Simulation summary

tetragonal Au<sub>2</sub>InY<sub>3</sub> in P4/mmm
functional: hybrid DFT (HSE06)
average volume per atom: 24 Å³/atom

RbSiH2 in C2
functional: PET-OMAD-S (machine-learned potential)
average volume per atom: 23 Å³/atom

tetragonal silver indium selenide
functional: r²SCAN+SOC
average volume per atom: 28 Å³/atom
lab value: volume 27.27 Å³/atom (diffraction)

monoclinic Fe<sub>2</sub>Mn<sub>3</sub>Ni in C2/m
functional: PET-OMat-S (machine-learned potential)
remark: not the ground state
average volume per atom: 11 Å³/atom

InGaPSb in R3m, +3.6% uniaxial strain along [0001]
functional: DFT (r2SCAN)
average volume per atom: 28 Å³/atom

trigonal GaN<sub>6</sub>Sc<sub>3</sub>Y<sub>2</sub> in P3m1
functional: HISS
average volume per atom: 14 Å³/atom

orthorhombic O<sub>6</sub>PbSrTi<sub>2</sub> in Pmm2
functional: MACE-MPA-0 (machine-learned potential)
average volume per atom: 13 Å³/atom

L12 Pd<sub>3</sub>Sn in Pm-3m, (001)-plane biaxial strain: +1.2%
functional: AM05
average volume per atom: 16 Å³/atom
lab value: unstrained Pd3Sn (Pm-3m): volume 15.71 Å³/atom (diffraction)

tetragonal AuBaGeSi<sub>2</sub> in I4mm
functional: r²SCAN+D3(BJ)
average volume per atom: 21 Å³/atom

tetragonal GaLaLi<sub>2</sub>O<sub>4</sub> in I-42m
functional: DFT-PBEsol
average volume per atom: 11 Å³/atom

Cu2ZnSnS4 in I-4
functional: r²SCAN+SOC
average volume per atom: 20 Å³/atom
lab value: volume 20.02 Å³/atom (293 K, diffraction)

rhombohedral CoMn in R-3m
functional: DFT (r2SCAN)
average volume per atom: 10 Å³/atom